First-principles data

Crystal  Symmetry  System  Method  Average volume per atom [Å³ per atom]  measured
Sc2CuIn  P4/mmm  -  PET-MAD-S 1.6 (machine-learned potential)  19.5  -
V4CrMo3  Fmmm  -  DFT-r2SCAN  13.9  -
ordered Sn<sub>0.5</sub>Si<sub>0.5</sub>O<sub>2</sub>  Cmmm, no. 65  -  SCAN  9.8  -
Hf3 Nb1 Pd2  P4mm, no. 99  -  DFT-PBEsol  18.4  -
zinc-blende GaN  F-43m  -  DFT-r2SCAN  11.4  GaN (P63mc): volume = 11.52 Å³/atom (diffraction)
As4 Cl4 S3 Se1  Cm, no. 8  -  rVV10  24.3  -
N1 Nb1 Zr1  P4/nmm, no. 129  -  r²SCAN+SOC  14.9  -
Ba2TiSnO6  Fm-3m  at 3 GPa  DFT-r2SCAN  13.2  -
Al1 F1 Li2 O2  P-3m1, no. 164  -  DFT-r2SCAN  7.9  -
wurtzite GaP  P63mc  -  DFT (LDA)  20.1  GaP (F-43m): volume = 20.24 Å³/atom (diffraction)
Co3 Cr1  Pm-3m, no. 221  -  DFT-r2SCAN  10.2  -
La1 S4 Sc3  Pm-3m, no. 221  -  WC  19.5  -
ordered Si<sub>0.25</sub>Ge<sub>0.75</sub>S<sub>2</sub>  I-42m, no. 121  -  rVV10  22.4  -
Pb2 Se3 Zn1  P-3m1, no. 164  -  DFT-r2SCAN  25.6  -
Mo1 Ru1 V2  P4/mmm, no. 123  -  MACE-MPA-0 (machine-learned potential)  14.2  -
Ba3Mg2Cu2As4  P-3m1  -  DFT-PBEsol  25.1  -
Ag1 Pt1 Y2  Amm2, no. 38  -  SOGGA  22.2  -
Ga2AlNP2  I-4m2  +1.5% uniaxial strain along [001]  DFT-PBEsol  17.0  -
Ba3 Nb2 O9 Sr1  P-3m1, no. 164  -  DFT-r2SCAN  15.7  Ba3 Nb2 O9 Sr1 (P63/mmc): volume = 16.33 Å³/atom (diffraction)
Au1 K2 Sb1  Cmcm, no. 63  -  PBEsol+D3(BJ)  29.9  -
Cu5 Rh1  P4/mmm, no. 123  -  HSEsol  11.8  -
RbScO2  P63/mmc  -1% uniaxial strain along [1-100]  DFT-HSE06  14.5  unstrained RbScO2 (P63/mmc): volume = 14.63 Å³/atom (diffraction)
CaPdAl  P4/nmm  -  r²SCAN+SOC  21.4  -
C2 N1 Nb1 Ta2  Cm, no. 8  -  HISS  11.0  -